At the PET-OMat-S (machine-learned potential) level, FeSc2Se4 (No. 227) shows a longitudinal speed of sound in a polycrystal of 4.232 km/s, a transverse speed of sound in a polycrystal of 1.854 km/s and an elastic Debye temperature of 216.2 K.

According to PBEsol, B8 aluminium arsenide has a longitudinal speed of sound in a polycrystal of 5.493 km/s, a transverse speed of sound in a polycrystal of 2.842 km/s and an elastic Debye temperature of 360.9 K. In experiments on AlAs (F-43m), the longitudinal speed of sound is 5.7 km/s (approximate, derived from GaAs/AlAs superlattice line frequencies with elastic model, along growth axis, Raman folded acoustic phonons). In experiments on AlAs (cubic, F-43m), the Debye temperature is 417 K (300 K).

According to PET-OMAD-S (machine-learned potential), half-Heusler SnAuSc (No. 216) has a longitudinal speed of sound in a polycrystal of 4.096 km/s, a transverse speed of sound in a polycrystal of 2.191 km/s and an elastic Debye temperature of 260.0 K.

At the MACE-MPA-0+D3(BJ) (machine-learned potential) level, NaCl-type caesium fluoride shows a longitudinal speed of sound in a polycrystal of 2.891 km/s, a transverse speed of sound in a polycrystal of 1.535 km/s and an elastic Debye temperature of 169.5 K. Experiment gives CsF (Fm-3m) a Debye temperature of 245 K (from measurements near half the Debye temperature).

At the PBEsol level, CuAu-I ordered In0.5Ga0.5As (remark: doubtful: the k-mesh, or the interpolation on it, may be too coarse) shows a longitudinal speed of sound in a polycrystal of 4.403 km/s, a transverse speed of sound in a polycrystal of 2.345 km/s and an elastic Debye temperature of 265.4 K.

At the PET-MAD-S 1.6 (machine-learned potential) level, LaB6 (lanthanum hexaboride) (No. 221) (in the YB6 lattice) shows a longitudinal speed of sound in a polycrystal of 7.902 km/s, a transverse speed of sound in a polycrystal of 4.797 km/s and an elastic Debye temperature of 742.0 K. Experiment gives unstrained LaB6 (Pm-3m) a Debye temperature of 710 K (diffraction, x-ray).

According to MACE-MPA-0 (machine-learned potential), L21 AlRu2Ta (in the MoRu2Al lattice) has a longitudinal speed of sound in a polycrystal of 6.931 km/s, a transverse speed of sound in a polycrystal of 3.730 km/s and an elastic Debye temperature of 511.0 K.

According to MACE-MPA-0 (machine-learned potential), AlZnPd (No. 216) has a longitudinal speed of sound in a polycrystal of 4.060 km/s, a transverse speed of sound in a polycrystal of 1.348 km/s and an elastic Debye temperature of 175.7 K.

At the MACE-MPA-0 (machine-learned potential) level, FeTa4Te4Se4 (No. 216) (remark: not the ground state) shows a longitudinal speed of sound in a polycrystal of 3.601 km/s, a transverse speed of sound in a polycrystal of 1.849 km/s and an elastic Debye temperature of 211.0 K.

At the MACE-MPA-0 (machine-learned potential) level, half-Heusler PdScSb shows a longitudinal speed of sound in a polycrystal of 4.512 km/s, a transverse speed of sound in a polycrystal of 2.239 km/s and an elastic Debye temperature of 268.9 K.

At the GFN1-xTB (tight binding) level, GaB3N2P2 (No. 8) shows a longitudinal speed of sound in a polycrystal of 8.435 km/s, a transverse speed of sound in a polycrystal of 4.633 km/s and an elastic Debye temperature of 697.2 K.

According to SevenNet-l3i5 (machine-learned potential), Fe5CdO8 (F-43m) has a longitudinal speed of sound in a polycrystal of 6.244 km/s, a transverse speed of sound in a polycrystal of 2.807 km/s and an elastic Debye temperature of 412.5 K.

At the PBEsol level, V2ZrCo2 (No. 139) shows a longitudinal speed of sound in a polycrystal of 5.683 km/s, a transverse speed of sound in a polycrystal of 2.496 km/s and an elastic Debye temperature of 346.0 K.

According to PET-OMat-S (machine-learned potential), Co2FeGa (Fm-3m) has a longitudinal speed of sound in a polycrystal of 5.956 km/s, a transverse speed of sound in a polycrystal of 3.146 km/s and an elastic Debye temperature of 461.2 K.

According to MACE-MPA-0 (machine-learned potential), vacancy-ordered double perovskite caesium hafnium iodide has a longitudinal speed of sound in a polycrystal of 1.515 km/s, a transverse speed of sound in a polycrystal of 0.832 km/s and an elastic Debye temperature of 75.84 K.

At the MACE-MPA-0 (machine-learned potential) level, double perovskite ReBa2LiO6 (No. 225) shows a longitudinal speed of sound in a polycrystal of 4.373 km/s, a transverse speed of sound in a polycrystal of 2.346 km/s and an elastic Debye temperature of 323.8 K.

According to SevenNet-0 (machine-learned potential), FeLi4F7 (No. 216) has a longitudinal speed of sound in a polycrystal of 5.226 km/s, a transverse speed of sound in a polycrystal of 2.382 km/s and an elastic Debye temperature of 343.8 K.

At the LDA level, SiGe (P63/mmc) shows a longitudinal speed of sound in a polycrystal of 5.122 km/s, a transverse speed of sound in a polycrystal of 2.571 km/s and an elastic Debye temperature of 332.4 K.

According to PBE, B2 ruthenium monosilicide has a longitudinal speed of sound in a polycrystal of 6.813 km/s, a transverse speed of sound in a polycrystal of 3.507 km/s and an elastic Debye temperature of 501.0 K.

According to r²SCAN, B20 CoGe (P213) has a longitudinal speed of sound in a polycrystal of 5.689 km/s, a transverse speed of sound in a polycrystal of 3.091 km/s and an elastic Debye temperature of 448.1 K. Measurements on it find a Debye temperature of 403 K (calorimetric, T^3 term of the low-temperature heat capacity).

At the PET-OMAD-S (machine-learned potential) level, bromargyrite (silver(I) bromide) shows a longitudinal speed of sound in a polycrystal of 3.044 km/s, a transverse speed of sound in a polycrystal of 1.172 km/s and an elastic Debye temperature of 139.4 K. When it is measured, the longitudinal speed of sound is 2.9 km/s and the Debye temperature is 144 K.

At the PBEsol level, hcp iridium shows a longitudinal speed of sound in a polycrystal of 5.168 km/s, a transverse speed of sound in a polycrystal of 2.673 km/s and an elastic Debye temperature of 368.3 K. As measured, Ir (Fm-3m) has a longitudinal speed of sound of 5.444 km/s (298 K, quasi-isotropic) and a Debye temperature of 430 K (moderate-temperature value). As measured, Ir (fcc, Fm-3m) has a transverse speed of sound of 3050 m/s.

At the MACE-MPA-0 (machine-learned potential) level, InFe2Tm (No. 225) shows a longitudinal speed of sound in a polycrystal of 3.498 km/s, a transverse speed of sound in a polycrystal of 1.684 km/s and an elastic Debye temperature of 216.1 K.

At the SevenNet-l3i5 (machine-learned potential) level, full-Heusler AlFe2V shows a longitudinal speed of sound in a polycrystal of 6.519 km/s, a transverse speed of sound in a polycrystal of 2.834 km/s and an elastic Debye temperature of 420.7 K.

At the PET-OMat-S (machine-learned potential) level, CoInK2F6 (No. 225) shows a longitudinal speed of sound in a polycrystal of 4.808 km/s, a transverse speed of sound in a polycrystal of 2.442 km/s and an elastic Debye temperature of 321.4 K.

At the MACE-MPA-0 (machine-learned potential) level, CuMg3O4 (No. 221) (in the Mg3CdO4 lattice) shows a longitudinal speed of sound in a polycrystal of 6.473 km/s, a transverse speed of sound in a polycrystal of 3.812 km/s and an elastic Debye temperature of 566.3 K.

At the MACE-MPA-0+D3(BJ) (machine-learned potential) level, ordered Ba0.5Ca0.5TiO3 (No. 225) shows a longitudinal speed of sound in a polycrystal of 8.185 km/s, a transverse speed of sound in a polycrystal of 4.731 km/s and an elastic Debye temperature of 678.5 K.

At the PBE level, AgCo (No. 129) shows a longitudinal speed of sound in a polycrystal of 4.298 km/s, a transverse speed of sound in a polycrystal of 2.136 km/s and an elastic Debye temperature of 292.8 K.

At the PBEsol level, cubic perovskite NbSrO3 (No. 221) shows a longitudinal speed of sound in a polycrystal of 7.264 km/s, a transverse speed of sound in a polycrystal of 3.906 km/s and an elastic Debye temperature of 552.5 K.

At the SevenNet-0 (machine-learned potential) level, BaCl2 (Fm-3m) (on the lattice of SrCl2) shows a longitudinal speed of sound in a polycrystal of 4.398 km/s, a transverse speed of sound in a polycrystal of 1.798 km/s and an elastic Debye temperature of 196.7 K.

According to revPBE, Cu2S (cuprous sulfide) (No. 224) (remark: doubtful) has a longitudinal speed of sound in a polycrystal of 4.062 km/s, a transverse speed of sound in a polycrystal of 0.957 km/s and an elastic Debye temperature of 118.4 K. In experiments on Cu2S (phase not stated), the Debye temperature is 145 K.

At the AM05 level, La4SbAs3 (Pm-3m) (remark: doubtful) shows a longitudinal speed of sound in a polycrystal of 3.966 km/s, a transverse speed of sound in a polycrystal of 2.084 km/s and an elastic Debye temperature of 223.1 K.